DFT results

Formula; Symmetry; System; Functional; Volume per atom [A^3/atom]; measured
MgSO4; Cmcm; at 2.5 GPa; PBEsol; 10.8; MgSO4 (Cmcm) at ambient pressure: volume 11.03 Å³/atom (300 K, diffraction)
WGa2; Cmcm; -; HSE12s; 15.0; -
La2Ru2GeSi; P4mm; at 2 GPa; MS-PBEl; 21.1; -
β-lead(IV) oxide; P42/mnm; +1.2% (100) biaxial strain; PET-OMAD-S (machine-learned potential); 14.4; unstrained PbO2 (P42/mnm): volume 13.87 Å³/atom (diffraction)
Mg3Zn4O7; R3m; +1% (0001) biaxial strain; r2SCAN; 12.0; -
SiGe; P63mc; +0.5% biaxial strain in the (10-10) plane; LDA; 20.7; -
BeZn4Se2Te3; Cm; pressure: 2 GPa; r2SCAN; 24.1; -
BaAu2InSn; I-4m2; -; r2SCAN; 26.3; -
MgCdSe2; P-4m2; -1.5% (100) biaxial strain; PET-OMat-S (machine-learned potential); 27.9; -
SnPtGe; F-43m; -; PET-OMAD-S (machine-learned potential); 20.3; -
SrCaIr4Ge4; Cmmm; -; PET-OMat-S (machine-learned potential); 18.9; -
LaYCu2O6; R32; -; MACE-MPA-0 (machine-learned potential); 11.5; -
Au2Ag3; R-3m; -; HSE06; 17.6; -
PtAu; P63/mmc; -; SG4; 15.9; -
Li2SiS3; Cmc21; -; WC; 19.6; -
CoPtAl5; Cm; -; PBEsol; 14.2; -